Simulation summary

With PET-OMat-S (machine-learned potential), we obtain for tetragonal SnF2 (-1% biaxial strain in the (001) plane) an average volume per atom of 19 Å^3/atom. Measurements on unstrained SnF2 (P212121) find a volume of 18.11 Å³/atom (diffraction).

With EAM (force field), we obtain for Zr5CuPb3 intermetallic (P63/mcm, no. 193) (+0.5% biaxial strain in the (0001) plane) (remark: doubtful: it relaxed to a cell whose proportions differ from the given one's by over 8%) a strain energy per atom of 0.284 meV/atom and a mean in-plane stress σ_∥ (positive = tensile) of 0.337 GPa.

Calculations on Na3SbO4 (P-43n, no. 218) (-1% biaxial strain in the (111) plane) with PBEsol yield a hole effective mass (harmonic mean over directions) of 3.099 m0, a strain energy per atom of 0.407 meV/atom and a mean in-plane stress σ_∥ (positive = tensile) of -0.350 GPa.

With HSE06@PBE, we obtain for a two-dimensional (2D) nanosheet of MoSeTe (remark: doubtful) a CBM depth below vacuum of 3.1 eV.

Calculations on NiWO4 (P2/c) (spins ferromagnetic) with SCAN yield a maximum local spin moment of 1.674 μB. Experiment gives NiWO4 (P2/c) an ordered moment of 2.25 μB (single crystal, for Ni, single-crystal neutron diffraction).

Calculations on calcite-type NiCO3 (+2% uniaxial strain along [11-20]) with PET-OMat-S (machine-learned potential) yield a strain energy per atom of 2.683 meV/atom and a uniaxial stress (tension positive) of 4.429 GPa.

With PBE, we obtain for KLaSi4 (Pmmm) (+3% biaxial strain in the (100) plane, other dimensions held) (remark: doubtful) a strain energy per atom of 10.59 meV/atom.

With PBEsol, we obtain for HgZnS2 (mercury zinc sulfide) (P3m1, no. 156) (+1% biaxial strain in the (10-10) plane, other dimensions held) (remark: without LO-TO splitting) a highest-frequency Γ mode without LO–TO splitting of 314 cm^-1.

With LDA, we obtain for alpha-Ta5Si3 (I4/mcm, no. 140) a density of states N(E) averaged over approximately E_F ± 0.4 eV of 0.361 states/eV per atom.

Calculations on Al3As2Sb (P3m1, no. 156) (+1% biaxial strain in the (10-10) plane) with r2SCAN yield an average volume per atom of 25 Å^3/atom.

Calculations on TiSi2O6 (C222, no. 21) with GLLB-SC (remark: doubtful) yield an electron effective mass of 3.70 m0.

Calculations on a two-dimensional (2D) nanosheet of ZrPtS2Te2 with optB86b-vdW (remark: doubtful) yield a workfunction of 4.6 eV.